Calculated properties

With rev-vdW-DF2, we obtain for GaSc3O6 (R3) (+1% biaxial strain in the (0001) plane) a calculated smallest direct gap of 4.290 eV.
With SevenNet-l3i5+D3(BJ) (machine-learned potential), we obtain for monoclinic AlGaCu₂O₄ (P2/m, monoclinic) a mean atomic volume of 10 Å³ per atom.
With PBE, we obtain for tetragonal Li₂ClF (P4/mmm, tetragonal) (+1.5% uniaxial strain along [100]) a frequency of the lowest Γ-point optical mode (negative values denote imaginary frequencies) of -255.6 cm⁻¹, an average electronic part of the relative permittivity of 2.527 and an isotropically averaged refractive index n(λ → ∞) of 1.590.
With PBEsol, we obtain for monoclinic Sn₂GeSiO₈ (P2/m, monoclinic) a formation energy per atom of -1.9 eV per atom.
Calculations on orthorhombic In₄SbBi₃ (Amm2, orthorhombic) (-1.6% uniaxial strain along [010]) with PBEsol yield a calculated band gap Eg of 0.0 eV.
Calculations on tetragonal Rh₂EuSiP (I4/mmm, tetragonal) with PBE+U yield a cell parameter a of 4.275 Å and a unit cell dimension c of 19.08 Å.
With optB88-vdW, we obtain for Rb3Cl2Br (P-3m1) a ΘD (elastic) of 194.2 K.
Calculations on Pb2ZnBr6 (I4/mmm) (on the lattice of Pb2ZnCl6) with rVV10 yield a nearest-neighbor distance averaged over all atoms of 2.736 Å and an avg. 1NN shell distance (Br site) of 3.102 Å.
Calculations on cubic PbF₂ (Fm3̄m, cubic) (+3% shear strain between [110] and [001]) with PBE yield a frequency of the lowest Γ-point optical mode (negative values denote imaginary frequencies) of 86.62 cm⁻¹, an average electronic part of the relative permittivity of 3.292 and an isotropically averaged refractive index n(λ → ∞) of 1.814. In experiments on unstrained PbF2 (cubic, Fm-3m), the refractive index is 1.73 (at 2000 nm). In experiments on unstrained PbF2 (fluorite, Fm-3m), the electronic permittivity is 2.9 (approximate value).
Calculations on rhombohedral Co₃VGeSi₃ (R3, rhombohedral) with r2SCAN yield a near-Fermi-level density of states (DOS, window half-width ≈ 0.2 eV) of 0.876 states/eV per atom.
With PBE, we obtain for Ru (Fm-3m) a mean atomic volume of 14 Å³ per atom. In the lab, Ru (P63/mmc) shows a volume of 13.57 Å³/atom (diffraction).
With PBEsol, we obtain for InScSe3 (P63/mmc) (remark: without LO-TO splitting) a top zone-centre optical mode of 311 cm⁻¹.
With LDA, we obtain for Mo2SeTe3 (P-6m2) a hole effective mass mh* harmonically averaged over directions of 1.416 m_e.
With optB86b-vdW, we obtain for orthorhombic AlCuCoHf (Pmm2, orthorhombic) a calculated band gap Eg of 0.0 eV.
Calculations on tetragonal MgSnO₂ (P4mm, tetragonal) with PET-OMAD-S+D3(BJ) (machine-learned potential) yield a mean atomic volume of 16 Å³ per atom.
With rVV10, we obtain for PbSi3C3Sn (P3m1) (+4.5% shear strain between [1-100] and [0001]) a near-Fermi-level density of states (DOS, window half-width ≈ 0.2 eV) of 0.204 states/eV per atom, an E(ε) − E(0) of -1.110 meV per atom and a shearing stress (τ) of -0.220 GPa.
Calculations on ErHfC4 (Pmmm) (+1.5% biaxial strain in the (010) plane) with PBEsol yield a mean atomic volume of 10 Å³ per atom.
With PBEsol, we obtain for hexagonal SiO₂ (P6₂22, hexagonal) (+0.75% shear strain between [1-100] and [11-20]) a nearest-neighbor distance averaged over all atoms of 1.612 Å, a shortest Si nearest-neighbour distance of 1.612 Å and a maximum distance from Si to its first-shell neighbors of 1.613 Å.
With PBE, we obtain for orthorhombic ZrHfN₂ (Fdd2, orthorhombic) a mean atomic volume of 12 Å³ per atom.
Calculations on ZrTiSi2 (Pmn21) (at 7.5 GPa) with r2SCAN+rVV10 yield a calculated band gap Eg of 0.0 eV.
With PBEsol, we obtain for ZrNb7 (P2/m) (-1.5% biaxial strain in the (100) plane) a calculated band gap Eg of 0.0 eV.
With PET-OMat-S (machine-learned potential), we obtain for trigonal Bi₂LaLi₃ (P3̄m1, trigonal) a frequency of the lowest Γ-point optical mode (negative values denote imaginary frequencies) of 60.68 cm⁻¹.
With PET-OMAD-S (machine-learned potential), we obtain for cubic SnNi₄Hf (F4̄3m, cubic) a mean atomic volume of 13 Å³ per atom.
With LDA, we obtain for tetragonal NbTaCs₂O₆ (P4/mmm, tetragonal) a formation energy per atom of -2.9 eV per atom.